formula; space group; case; experiment; functional; result
Na2S2O7; #42; -; Na2S2O7 (P-1): volume 12.47 Å³/atom (diffraction); DFT-HSE06; volume 13.9 Å³/atom
Po3O4Te2; #166; -; -; DFT-HSE06; computed least direct gap 1.91 eV
Na2La2Ti3O10; I4/mmm; -; -; DFT-r2SCAN; net magnetic moment 0.00 μB/atom
LiTl3F6; Fm-3m; -; -; DFT-r2SCAN; volume 15.3 Å³/atom
NaScMnH7; P1; -; -; DFT-PBE; "density 2.63 g/cm³; cohesive energy 2.76 eV/atom"
Gd7Na2C4F7; #166; -; -; DFT-PBE; volume 16.4 Å³/atom
Zn4Pt4La3; #71; -; -; DFT-PBE; volume 20.8 Å³/atom
Fe2F5; #2; -; -; r2SCAN+U; computed least direct gap 2.90 eV
VMg3O4; #123; -; -; DFT-r2SCAN; net magnetic moment 0.00 μB/atom
CoMoO5P; #15; -; -; DFT-HSE06; volume 11.7 Å³/atom
FeF2; C2/m; -; -; r2SCAN+U; computed band gap 2.81 eV
CsAuSe2O8; #12; -; -; DFT-r2SCAN; "density 4.99 g/cm³; energy above competing phases -19 meV/atom; cohesive energy 3.45 eV/atom"
alpha-Fe2O3; #167; -; -; constrained RPA (on PBEsol's bands without spin); "repulsion U in the frontier d bands by constrained RPA 4.4 eV; Hund's coupling J in the frontier d bands by constrained RPA 0.52 eV; ratio U/W of the frontier d bands by constrained RPA 1.25; ratio of the cost of moving an electron between two ions to its orbitals' spread by hopping 2.95"
RbTiI3; P63/mmc; -; -; r2SCAN+rVV10; "density 4.52 g/cm³; energy above competing phases -5 meV/atom; cohesive energy 3.26 eV/atom"
LiAlC2O6; #148; compare: mixture; -; DFT-PBEsol; "volume in PBEsol 8.70 Å³ per atom; formation energy in PBEsol -2.021 eV per atom"
UO2Cl; #65; -; -; r2SCAN+rVV10; "density 5.47 g/cm³; energy above competing phases 78 meV/atom; cohesive energy 6.27 eV/atom"